HfNb2TiO8 (010) (Imm2), thickness t = 10.1 Å by DFT-r2SCAN (remark: doubtful: a label or description may not fit the structure that was computed) -> specific surface energy 0.8 J m⁻²
In5GaSb6 (P2), neutral gallium-on-indium antisite defect (Ga_In) (site 3 of 3), 24-atom cell, μ_i = μ_i(pure element) by DFT-PBEsol -> defect formation enthalpy ΔH_f 0.0 eV
La3Pd4Zn4 (C2/m), platinum at the palladium position (Pt_Pd) (next to 3 La and 6 Zn), site fraction 1/12 by r²SCAN+SOC (remark: doubtful: it includes the strain energy of another functional's geometry) -> substitution energy -0.5 eV
ordered Si0.5Ge0.25Sn0.25 (P-3m1), neutral missing silicon atom (v_Si) (next to 3 Ge and 1 Si), simulation box of 32 atoms by DFT-PBEsol -> density of electronic states g(E) within roughly 0.4 eV on either side of the Fermi level 0.170 states/eV per atom
La2TeS2 (Fddd) by PET-OMat-S+D3(BJ) (machine-learned potential) -> E_f -2.0 eV per atom
Ti3TaN (Pm-3m) by DFT-r2SCAN -> theoretical band gap 0.0 eV
Mg2Cd3S4Se (R3m), manganese at the cadmium position (Mn_Cd) (site 3 of 3), 16.7% Mn substitution by SCAN+rVV10 -> cell spin magnetic moment 5 μ_B, largest atomic spin magnetic moment 4.454 μ_B
Pt3AuB4 (C222) by DFT-r2SCAN -> crystallographic density D_x 12.28 g/cm3, mean distance to the closest neighbouring atom 1.938 Å, cell parameter a 5.453 Å, b 7.343 Å, c-axis length 5.575 Å, mean bond length at the Pt site for 4-fold coordination 2.167 Å
InAlPSb (Pmc21), neutral Sb-on-In antisite, 32-atom cell by DFT-PBEsol -> theoretical widest gap in the density of states around E_F 0.308 eV, theoretical energy gap between occupied and unoccupied states 0.308 eV
Pd2Au6Al, (100) film, ~14 Å thick, indexed on the ordered crystal's axes, outermost Au replaced by Cu by DFT-HSE06 -> density of electronic states g(E) within roughly 0.2 eV on either side of the Fermi level 0.259 states/eV per atom
MnAu2Ag (100) (I-4m2), thickness t = 4.0 Å by DFT-PBEsol -> magnetic moment per atom 1.1 Bohr magnetons per atom
ZrPtSSe3 (Pm), neutral S-on-Pt antisite, 24-atom cell, from the pure elements by HSE06+D3(BJ) (remark: doubtful: it includes the strain energy of another functional's geometry) -> defect formation enthalpy ΔH_f 2.6 eV
HgSnBi2 (11-20) (R-3m), thickness t = 8.8 Å by DFT-PBEsol -> WF 4.4 eV
CaRh2Si2 (I4/mmm), gallium at the silicon position (Ga_Si), site fraction 1/10 by DFT-PBEsol -> density of electronic states g(E) within roughly 0.4 eV on either side of the Fermi level 0.350 states/eV per atom
SrAg5 (F-43m), neutral O interstitial, 24-atom cell, Ag-rich by DFT-r2SCAN -> defect formation enthalpy ΔH_f -2.0 eV
Co3Ni5 (Cmmm), gold at the nickel position (Au_Ni) (site 3 of 3), site fraction 1/20 by DFT-PBEsol -> substitution energy 0.8 eV
ScNi4Ga (F-43m), neutral missing nickel atom (v_Ni), simulation box of 24 atoms by DFT (LDA) -> density of electronic states g(E) within roughly 0.4 eV on either side of the Fermi level 0.794 states/eV per atom
Sn2TiO4 (P42/mbc), cadmium at the titanium position (Cd_Ti), site fraction 1/4 by DFT-HSE06 (remark: doubtful: the moment doesn't fit the electron count, so bands are partly filled on this k-mesh) -> theoretical widest gap in the density of states around E_F 0.875 eV, theoretical energy gap between occupied and unoccupied states 0.000 eV, cell spin magnetic moment 1.499 μ_B, largest atomic spin magnetic moment 0.170 μ_B [experimental value: undoped Sn2TiO4 (P42/mbc): band gap 1.5 eV (powder, surface photovoltage spectroscopy)]
RuCo2PtAl4 (R-3m), (11-20) surface, 8.3 Å film by DFT-r2SCAN (remark: doubtful) -> density of electronic states g(E) within roughly 0.2 eV on either side of the Fermi level 0.510 states/eV per atom
ScHf2Al9 (P4/mmm), neutral interstitial boron atom (B_i), simulation box of 24 atoms by DFT-HSE06 -> density of electronic states g(E) within roughly 0.4 eV on either side of the Fermi level 0.306 states/eV per atom
ordered FrBr0.4I0.6 (110) (C2/m), thickness t = 20.3 Å by DFT-HSE06 -> theoretical E_g^dir 4.231 eV
Cd4HgO5 (C2/m), Cl substituting for O (next to 6 Cd), 1 in 15 by DFT-PBEsol -> density of electronic states g(E) within roughly 0.4 eV on either side of the Fermi level 0.045 states/eV per atom
Y4PdCu2Zn, (11-20) film, approx. thickness: 7 Å, orientation: {110} (parent cubic basis), substitution: Au for outermost Cu by DFT-HSE06 -> theoretical band gap 0.0 eV
Y3NiGa3Si2 (P31m), neutral silicon-on-gallium antisite defect (Si_Ga), simulation box of 27 atoms by DFT-HSE06 -> density of electronic states g(E) within roughly 0.4 eV on either side of the Fermi level 0.361 states/eV per atom